Calculated properties

crystal, symmetry, system, method, remark, total magnetic moment per atom [μ_B/atom], experimental value
PdNi, "P63/mmc, No. 194", -, PBE, -, 0.5, -
BiNi4B3O10, "Cm, No. 8", -, r2SCAN, -, 0.0, -
HfCoNiSi2, F222, I-4m2 order, PBEsol, -, 0.0, -
Sn4Ir3Fe, "R3, No. 146", -, r2SCAN, not the ground state, 0.2, -
rubidium tetrafluoroferrate(III), "P4/mmm, No. 123", -, HSE06, -, 0.0, -
Ni6PtMn, "P4/mmm, No. 123", -, PBE, -, 0.9, -
Ru2LaNaO6, "Imm2, No. 44", -, optB88-vdW, -, 0.3, -
VMoO5, Amm2, on the lattice of NbMoO5, vdW-DF-C09, -, 0.1, -
VTiO4, "P21/c, No. 14", -0.5% biaxial strain in the (001) plane, TPSS, -, 0.2, -
L12 Pd3Fe, "Pm-3m, No. 221", -, WC, -, 1.1, saturation moment per atom 1.09 μB (experimental moment per formula unit)
manganese telluride, "P63/mmc, No. 194", at 4 GPa, revTPSS, -, 0.9, -
NbFeCa2O6, "Pmm2, No. 25", -, WC, -, 0.4, -
CoFe2V, "P4/mmm, No. 123", +1.5% uniaxial strain along [100], LDA, doubtful, 1.1, -
Fe3Ni2Co, "P3m1, No. 156", -, PBEsol, -, 1.8, -
Al2YTiO6, "I-42m, No. 121", -, PBE, -, 0.1, -
Bi2NdO4Br, "P4/mmm, No. 123", -, HSE06+D3(BJ), -, 0.4, -
FeMnSSe, R3m, -, PBEsol, -, 1.2, -
NiMnInAl, "P4/mmm, No. 123", +3% biaxial strain in the (001) plane, LDA, -, 0.6, -
V2SSe2, "P-3m1, No. 164", -, LDA, -, 0.8, -
VHfSe2Te2, -, 2D form, rVV10, -, 0.2, -
IrCo, "P-3m1, No. 164", -, LDA (VWN), -, 0.8, -
NiMnAl2, "P4/mmm, No. 123", -, PBE, -, 0.5, "Ni0.5Mn0.5Al (alloy, Pm-3m): saturation moment per atom 0.385 μB (4 K, vibrating sample magnetometry)"
Bi2MnTe4, "R-3m, No. 166", "-4.5% uniaxial strain along [11-20], other dimensions held", LDA, -, 0.7, -
Co2LiO4, "Imma, No. 74", -, HSE03, not the ground state, 0.7, -